Crystal & Symmetry & Case & Functional & Result & experiment \\
\hline
rhombohedral InAlAsSb & R3m & uniaxially strained by -1.5% along [0001] & PBE & frequency of the lowest Γ-point optical mode (negative values denote imaginary frequencies) 43.93 cm-1 & - \\
monoclinic Sc$_4$BN$_5$ & C2/m & - & PBEsol & frequency of the lowest Γ-point optical mode (negative values denote imaginary frequencies) -602.5 cm-1 & - \\
trigonal TiCo$_6$Sn$_3$Si$_3$ & P3m1 & - & PET-OMat-S (machine-learned potential) & frequency of the lowest Γ-point optical mode (negative values denote imaginary frequencies) -100.0 cm-1 & - \\
trigonal Sc$_2$YN$_3$ & P$\bar{3}$m1 & - & PET-OMAD-S (machine-learned potential) & frequency of the lowest Γ-point optical mode (negative values denote imaginary frequencies) 152.1 cm-1 & - \\
tetragonal Y$_2$Sc$_5$AlN$_8$ & P4/mmm & - & PBEsol & frequency of the lowest Γ-point optical mode (negative values denote imaginary frequencies) -223.1 cm-1 & - \\
MoPtSi & F-43m & - & PBE & frequency of the lowest Γ-point optical mode (negative values denote imaginary frequencies) 211.2 cm-1 & - \\
anatase-type stannic oxide & I4$_1$/amd & - & PBEsol & frequency of the lowest Γ-point optical mode (negative values denote imaginary frequencies) 142.7 cm-1; mean clamped-ion dielectric constant 4.189 & SnO2 (P42/mnm): electronic permittivity = 4.05 (average over crystal directions) \\
orthorhombic NaBiTe$_2$ & Fdd2 & - & MACE-MPA-0 (machine-learned potential) & frequency of the lowest Γ-point optical mode (negative values denote imaginary frequencies) 29.84 cm-1 & - \\
orthorhombic Pb$_2$ZrGeO$_6$ & Amm2 & - & r2SCAN & frequency of the lowest Γ-point optical mode (negative values denote imaginary frequencies) 47.98 cm-1; mean clamped-ion dielectric constant 5.288; n$_{avg}$ (long-wavelength limit, mean over directions) 2.300 & - \\
NiAs-type molybdenum mononitride & - & - & MACE-MPA-0 (machine-learned potential) & frequency of the lowest Γ-point optical mode (negative values denote imaginary frequencies) 55.49 cm-1 & - \\
TlI & - & sheet, +1% biaxial strain in its plane & PBE & frequency of the lowest Γ-point optical mode (negative values denote imaginary frequencies) 19.41 cm-1 & - \\
GeSi3 & Fmm2 & -1.5% uniaxial strain along [001], other dimensions held & GFN1-xTB (tight binding) & frequency of the lowest Γ-point optical mode (negative values denote imaginary frequencies) 97.91 cm-1 & - \\
HfGeO4 & C2/m & - & SevenNet-0 (machine-learned potential) & frequency of the lowest Γ-point optical mode (negative values denote imaginary frequencies) 80.03 cm-1 & - \\
orthorhombic Cd$_4$S$_3$Se & Pmm2 & (001) in-plane biaxial strain of +1.6%, no out-of-plane cell relaxation & MACE-MPA-0 (machine-learned potential) & frequency of the lowest Γ-point optical mode (negative values denote imaginary frequencies) 40.50 cm-1 & - \\
orthorhombic Ba$_3$ZrSn$_2$O$_9$ & Cmmm & - & rigid-ion Morse (force field) & frequency of the lowest Γ-point optical mode (negative values denote imaginary frequencies) 95.31 cm-1 & - \\
ZrSe2 & P-3m1 & -1% uniaxial strain along [1-100] & PBE+D3(BJ) & frequency of the lowest Γ-point optical mode (negative values denote imaginary frequencies) 99.39 cm-1 & - \\